Calculations on a neutral Ti-on-Cu antisite defect (Ti_Cu) in TiCuO3 [P-1] (30-atom supercell) with HSE12s (remark: doubtful) yield a computed widest gap near the Fermi level of 1.373 eV.
Calculations on InY3Mg2(10-10) [P-3m1] (9.1 Å thin film) with r2SCAN+SOC yield a surface energy of 1.19 J/m2.
With LDA, we obtain for a Ga dopant on a Sn site (Ga_Sn) (7-fold site) in Sn7Co3 [Im-3m] (1 of 28 replaced) (remark: doubtful: it includes the strain energy of another functional's geometry) a substitution energy of -0.47 eV.
Calculations on SnAuSc [P-62m] with PET-MAD-S 1.6 (machine-learned potential) yield a volume of 21.0 Å³/atom. In the lab, SnAuSc (F-43m) shows a volume of 22.04 Å³/atom (diffraction).